Simulation summary

NaAu3Se2 in P-3m1 by DFT (r2SCAN) (remark: without LO-TO splitting) -> highest zone-center phonon frequency 241 cm⁻¹
CoNi2Si6 in No. 164 by DFT-PBE -> formation energy -0.41 eV per atom
Li2TaSbO6 in No. 148 by PET-OMat-S (machine-learned potential) -> volume 10.8 Å³ per atom
2H-WSSe in No. 186, (0001) plane strained biaxially by -2% by PBE+D3(BJ) -> strain normal to the (0001) plane 0.712 %
Cd3Mg3S4Se2 in No. 156 by DFT-PBE -> formation energy -0.99 eV per atom
SiO2 in No. 227 by DFT-PBEsol -> mean electronic relative permittivity 2.091, long-wavelength refractive index (mean over directions) 1.446, birefringence (extraordinary less ordinary index) 0.000 [observed: refractive index = 1.479 (high cristobalite (cubic), at 589 nm); SiO2 (amorphous): electronic permittivity = 2.13 (293 K, square of refractive index); SiO2 (phase not stated): size of the birefringence = 0.009]
Pb2TiMnO6 in No. 123 by DFT-PBEsol -> net magnetic moment 0.30 μB per atom
Ga3P2As in No. 156 by GFN1-xTB (tight binding) -> bulk modulus 65 GPa
In2GaAlO6 in Cm, -1.2% biaxial strain in the (100) plane by DFT (r2SCAN) -> longest distance from Al to its first shell of neighbours 1.827 Å, strain normal to the (100) plane 1.286 %
TlCdLaMoO6 in F-43m by DFT (LDA) (remark: doubtful: it includes the strain energy of another functional's geometry) -> formation energy -2.03 eV per atom
Rb2MnFeF8 in P21/c by DFT (r2SCAN) -> net magnetic moment 0.08 μB per atom
WS2 in No. 194 by PBE+D3(BJ) -> formation energy -0.95 eV per atom [observed: formation enthalpy = -62 kcal/mol (298 K)]
Co4TaZrSi4 in No. 12 by DFT-PBE -> volume 13.2 Å³ per atom
4H-Ge in P63/mmc by DFT (LDA) -> volume 21.8 Å³ per atom [observed: Ge (Fd-3m): volume = 22.64 Å³/atom (298 K, diffraction)]
TiWAl2 in No. 65 by DFT-PBEsol -> density of states within about 0.2 eV of the Fermi level 0.541 states/eV per atom, mean Fermi velocity 4.195 10⁵ m/s, Drude plasma energy (mean over directions) 4.813 eV, resistivity times mean free path, ρλ (mean over directions) 12.79 10⁻¹⁶ Ω m²
ScB7N8 in No. 38 by rev-vdW-DF2 -> formation energy -1.04 eV per atom
HfSi5N8 in No. 166 by GFN1-xTB (tight binding) -> bulk modulus 223 GPa
In3Ga2AlN6 in P3m1 by PET-OMAD-S (machine-learned potential) -> shear modulus (Hill average) 68.02 GPa, Young's modulus (Hill average) 177.6 GPa, elastic constant C11 243.7 GPa, elastic constant C12 108.3 GPa, elastic constant C13 91.61 GPa, elastic constant C33 304.9 GPa
Er2CuAl3 in R-3m, +1.6% uniaxial strain along [0001], other dimensions held by DFT (LDA) -> density of states within about 0.2 eV of the Fermi level 3.951 states/eV per atom, spin polarisation near the Fermi level -86.17 %, largest spin moment on one atom 2.395 μB, energy relative to the unstrained cell 1.808 meV/atom, uniaxial stress, positive in tension 2.248 GPa
LiNbO3-type ZnGeO3, (10-10) plane strained biaxially by -1% by DFT (LDA) -> volume 9.1 Å³ per atom
zinc blende GeC by DFT (r2SCAN) -> theoretical smallest direct gap 3.755 eV
AuCu3-type YSn3 in Pm-3m, -3.6% uniaxial strain along [111], other dimensions held by DFT (r2SCAN) -> mean Fermi velocity 7.644 10⁵ m/s, energy relative to the unstrained cell 11.11 meV/atom, uniaxial stress, positive in tension -4.060 GPa
Ga6Se2Te7 in No. 12 by r2SCAN+rVV10 -> density of states within about 0.4 eV of the Fermi level 0.334 states/eV per atom
HfIrSi2 in No. 31 by DFT-PBE -> volume 15.4 Å³ per atom